formula & space group & system & method & result & experiment \\
\hline
ice XIc (H2O) & - & - & r2SCAN & mean atomic volume 10.1 Å^3/atom & H2O (R-3): volume 8.32 Å³/atom (diffraction) \\
cubic SrPdSi & P2_13 & - & r2SCAN & mean atomic volume 23.2 Å^3/atom & - \\
orthorhombic AgFeSe2 & Pna2_1 & - & r2SCAN & mean atomic volume 24.1 Å^3/atom & - \\
antifluorite K2S & - & - & HSE06 & computed E_g (direct) 3.57 eV & - \\
rhombohedral Na3SCl & R3c & - & r2SCAN+rVV10 & volumetric mass density 1.80 g/cm^3; formation energy with respect to competing phases 92 meV atom⁻¹; cohesive energy E_c 3.09 eV per atom & - \\
α-TiNBr & Pmmn & - & r2SCAN+D4 & minimum eigenvalue of the hole effective-mass tensor 0.21 m_0; vertical energy spacing from the valence band edge to the next band below 0.22 eV; avg. intralayer electron eff. mass 0.28 m_0 & - \\
Ga3AsP2 & I-4m2 & - & r2SCAN & effective hole mass m_h* along the direction of largest mass 0.414 m_0; vertical energy spacing from the valence band edge to the next band below 0.00 eV; electron Fermi surface complexity factor 8.4 & - \\
orthorhombic RbSrAs & Pnma & - & r2SCAN+rVV10 & formation energy per atom -1.00 eV per atom & - \\
tetragonal InTiTaO6 & P4_2nm & temperature: 300, bands: hse06, carriers: holes, doping: 19 & strained cells' stresses (r2SCAN) & longitudinal modulus used as AMSET input 335 GPa & - \\
cubic Li2ZnSi & F-43m & - & LAK & magnetization M 0.00 Bohr magnetons per atom & - \\
tetragonal V3Si2 & P4/mbm & - & PBEsol & magnetization M 0.00 Bohr magnetons per atom & - \\
cubic PtSe2 & Fd-3m & - & HSE06 & computed VBM–CBM gap 1.30 eV & PtSe2 (1T, P-3m1): band gap 0.62 eV (film, bilayer, scanning tunneling spectroscopy) \\